Computed values

Formula & Space group & System & observed & Method & Remark & Result \\
\hline
BaCr₂As₂ & I4/mmm & (101) face, 11.5 Å film & - & MACE-MPA-0 (machine-learned potential) & not the ground state & surface energy 0.89 J/m² \\
high quartz (SiO₂) & - & - & a = 5.01, c = 5.47 Å (high quartz (hexagonal), high-temperature form), density 2.53 g/cm³ (β-quartz, high-temperature phase) & DFT (PBEsol) & - & lattice constant a 5.083 Å; lattice constant c 5.563 Å; density 2.404 g/cm³; mean distance to the nearest neighbour 1.617 Å; mean distance from Si to its 4 nearest neighbours 1.617 Å \\
CaCdI₄ & P2/m & - & - & PET-MAD-S 1.6+D3(BJ) (machine-learned potential) & - & volume 37.6 Å³ per atom \\
I-Cu2WS4 & I-42m & sheet, 3 layers & - & DFT (PBE) & - & theoretical smallest direct gap 1.873 eV \\
ZrTe2 & P-3m1 & sheet, 2 layers & - & DFT-LDA & - & work function 5.14 eV \\
Au & - & (111) face, 11.8 Å film & - & DFT (PBEsol) & - & density of states within about 0.2 eV of the Fermi level 0.301 states/eV per atom \\
WS₂ & P6₃/mmc & freestanding sheet, 1 layer & - & r2SCAN meta-GGA & doubtful: it includes the strain energy of another functional's geometry & energy of formation -0.93 eV per atom \\
Ga₃AsSb₂ & I4̄m2 & Sb_Ga⁰ defect (next to 4 Sb), 30-atom cell & - & r2SCAN meta-GGA & - & mean outward shift of the defect site's first shell of neighbours 0.264 Å; largest shift of a host atom 0.265 Å \\
Co₂AgCu₄ & C2/m & (100) face, 10.5 Å film & - & DFT (PBE) & - & mean distance to the nearest neighbour 2.473 Å; distance between the film's outermost nuclei 9.857 Å; shortest distance between two atoms 2.266 Å \\
La₂ScAlO₆ & R3̄ & - & - & DFT (PBE) & - & theoretical band gap 4.37 eV \\
Y₄Ti₃SnO₁₄ & R3̄m & - & - & MACE-MPA-0 (machine-learned potential) & - & energy of formation -3.29 eV per atom \\
Si₇Ge & R3 & - & - & r2SCAN meta-GGA & - & density 3.002 g/cm³; mean distance to the nearest neighbour 2.330 Å; lattice constant a 9.448 Å; lattice constant c 5.779 Å; mean distance from Si to its 4 nearest neighbours 2.382 Å; mean distance from Ge to its 4 nearest neighbours 2.420 Å \\
WMoGeSi₃ & P4mm & Zn_Si defect (next to 4 Ge, 4 Mo, 1 Si and 1 W), under +2% of biaxial strain in the (001) plane, 16.7% Zn & - & r2SCAN meta-GGA & - & density of states within about 0.4 eV of the Fermi level 0.354 states/eV per atom \\
BaSrHf2O6 & P4/mmm & - & - & SevenNet-0 (machine-learned potential) & - & energy of formation -3.41 eV per atom \\
γ-SnF₂ & - & - & SnF2 (P212121): volume 18.11 Å³/atom (diffraction) & DFT-LDA & - & volume 16.3 Å³ per atom \\
β-MnO₂ & P4₂/mnm & V_O⁰ defect, 24-atom cell & - & DFT (PBEsol) & - & mean outward shift of the defect site's first shell of neighbours 0.084 Å; largest shift of a host atom 0.145 Å \\
In₃GaTe₂Se₂ & P3m1 & Te_Se⁰ defect (site 1 of 2), 32-atom cell & - & HSE06@PBE & - & theoretical widest gap near the Fermi level 0.703 eV; theoretical gap between filled and empty levels 0.703 eV \\
Sb₂SSeTe & R3m & freestanding sheet, 2 layers & - & r2SCAN+D3(BJ) & - & theoretical band gap 0.79 eV \\
TaNiSi2 & Pmn21 & - & - & DFT (PBEsol) & - & density of states within about 0.2 eV of the Fermi level 0.525 states/eV per atom \\
CsCl-type HfCo & - & (110) face, 4.5 Å film & - & DFT (PBE) & - & density of states within about 0.2 eV of the Fermi level 0.810 states/eV per atom; largest spin moment on one atom 0.000 μB \\
D023 ZrAl3 & I4/mmm & neutral C interstitial, 40-atom cell & - & r2SCAN meta-GGA & - & largest shift of a host atom 0.156 Å \\
Nb5Se4 & I4/m & neutral Nb vacancy (12-fold site), 27-atom cell, Se-rich & - & MACE-MPA-0 (machine-learned potential) & - & defect formation energy 0.82 eV \\
Pb₂Sn₂S₃O & - & freestanding sheet & - & HSE06@PBE & - & ionization potential 4.80 eV \\
NbW₃S₅Te₃ & Cm & - & - & r2SCAN+D3(BJ) & doubtful: it includes the strain energy of another functional's geometry & energy of formation -0.71 eV per atom \\
orthorhombic IrSi & - & (100) face, 16.7 Å film & - & DFT (PBE) & - & theoretical band gap 0.00 eV \\
SrPb3 & Pm-3m & - & SrPb3 (P4/mmm): volume 30.84 Å³/atom (diffraction) & PET-OMAD-S (machine-learned potential) & - & volume 30.2 Å³ per atom \\
InGa₄As₅ & R3m & (112̄0) face, 4.1 Å film & Ga0.8In0.2As (alloy, F-43m): band gap 1.13 eV (film, 300 K, direct, epitaxial single crystal on (100) GaAs, n = 1e17 to 1e18 cm-3, electroreflectance) & DFT (PBEsol) & - & theoretical smallest direct gap 1.691 eV \\
NaLiCr₂F₈ & Immm & Co_Cr defect, 1 in 6 & - & WC & doubtful: the moment doesn't fit the electron count, so bands are partly filled on this k-mesh & net spin moment of the cell 18.05 μB; largest spin moment on one atom 2.927 μB \\
BaPb3 & R-3m & (0001) surface, 14.3 Å film & - & DFT (PBEsol) & - & mean distance to the nearest neighbour 3.365 Å; distance between the film's outermost nuclei 11.17 Å; shortest distance between two atoms 3.207 Å \\
Fe₃Ni₂ & P4/mmm & Co_Fe defect (site 3 of 4), 8.33% Co & - & DFT-LDA & - & density of states within about 0.4 eV of the Fermi level 0.968 states/eV per atom; spin polarisation near the Fermi level -15.83 %; net spin moment of the cell 32.95 μB; largest spin moment on one atom 2.573 μB \\
Zn₄TeSe₃ & P4̄3m & In_Zn defect, 1 in 16 & - & DFT (PBEsol) & doubtful & net spin moment of the cell 0.926 μB \\
Mo3S5Se & Cm & sheet, 2 layers & - & DFT-LDA & doubtful & electron affinity 4.62 eV \\